First-principles data

W2NbSb (P42/mmc, No. 131)
functional: PET-MAD-S 1.6 (machine-learned potential)
bulk modulus: 214 GPa

Y2SeH4 (R-3m)
functional: HSEsol
bulk modulus: 91 GPa

HfZrTa2Si2 (Cm, No. 8)
functional: PBEsol
bulk modulus: 180 GPa

Ta8Cu (I4/mmm, No. 139)
functional: PBEsol
bulk modulus: 201 GPa

ScAuTe2 (R3m, No. 160)
functional: MACE-MPA-0 (machine-learned potential)
bulk modulus: 50 GPa

antifluorite magnesium germanide
functional: r2SCAN
bulk modulus: 57 GPa
experimental value: bulk modulus = 54.6 GPa (single crystal, from measured single-crystal elastic constants)

TiNbSi2As2 (P4mm, No. 99)
functional: PBEsol
bulk modulus: 152 GPa

FeWB4 (Immm, No. 71)
functional: r2SCAN
remark: doubtful
bulk modulus: 265 GPa

La2Cu3Ge (Pmm2)
functional: PBEsol
bulk modulus: 78 GPa

Hf2Nb3Pt (R-3m, No. 166)
functional: PET-OMAD-S (machine-learned potential)
bulk modulus: 158 GPa

MgPt6Cu (Fm-3m, No. 225)
functional: SG4
bulk modulus: 239 GPa

CsCu3SSe (P3m1, No. 156)
functional: PBEsol
bulk modulus: 19 GPa

Ca4N2ClI (R-3m, No. 166)
functional: PBEsol
bulk modulus: 60 GPa

CaLu2AlO (P4/mmm, No. 123)
functional: PBEsol
bulk modulus: 82 GPa

InAlAsBi (Pmmn, No. 59)
functional: PBEsol
bulk modulus: 62 GPa

Au2BrI (P-421m)
functional: HSE06+D3(BJ)
remark: doubtful: it relaxed to a cell whose proportions differ from the given one's by over 8%
bulk modulus: 19 GPa

CrNi3Zn2 (P4/mmm)
functional: HSE06
bulk modulus: 184 GPa

Rb2LiIrBr6 (P-3m1, No. 164)
functional: PBEsol
bulk modulus: 12 GPa

Tl2PtBr5F (I4mm)
functional: PBEsol
bulk modulus: 18 GPa

In3GaTeSeS2 (Cm, No. 8)
functional: HSE06+D3(BJ)
bulk modulus: 32 GPa

MgCdZn2Se4 (P-42m)
functional: PET-MAD-S 1.6+D3(BJ) (machine-learned potential)
bulk modulus: 56 GPa

Cd3Hg3Se2Te4 (C222, No. 21)
functional: Stillinger-Weber (force field)
bulk modulus: 45 GPa

Cu2AuIn (P4/mmm, No. 123)
functional: optPBE-vdW
bulk modulus: 105 GPa

Ir2CuAl (Fm-3m, No. 225)
functional: HSE06
bulk modulus: 251 GPa